Computed values

- SbI4 [Imma]: PBE+D3(BJ) energy of formation -0.50 eV per atom
- VCl [Fm-3m]: PET-OMat-S (machine-learned potential) (remark: not the ground state) volume 18.4 Å³ per atom
- HgO [P3221], -0.75% uniaxial strain along [1-100]: r2SCAN+D3(BJ)-ATM lowest optical phonon at the zone centre (negative if imaginary) 39.13 cm⁻¹, mean electronic relative permittivity 5.526, long-wavelength refractive index (mean over directions) 2.351 [expt.: unstrained HgO (montroydite, Pnma): refractive index 2.5 (at 589 nm)]
- gahnite (ZnAl2O4), biaxial ε∥ = -1.5%, (001) plane: GGA-PBE static permittivity 9.1 [expt.: unstrained ZnAl2O4 (Fd-3m): static permittivity 8.6 (microwave dielectric measurement)]
- Ta3WMo4N4 [P4mm]: PET-MAD-S 1.6 (machine-learned potential) elastic constant C44 127.6 GPa
- RhCuAl2 [P4/mmm], +1% biaxial strain in the (001) plane: GGA-PBEsol density of states within about 0.2 eV of the Fermi level 0.320 states/eV per atom, mean Fermi velocity 6.687 10⁵ m/s, energy relative to the unstrained cell 1.382 meV/atom, mean in-plane stress, positive in tension 1.733 GPa
- HfSi2O6 [C222], biaxial ε∥ = -2.4%, (100) plane: PBE0 computed smallest direct gap 7.591 eV
- Al7P3As4 [C2], biaxial ε∥ = +2%, (001) plane: GFN1-xTB (tight binding) volume 21.9 Å³ per atom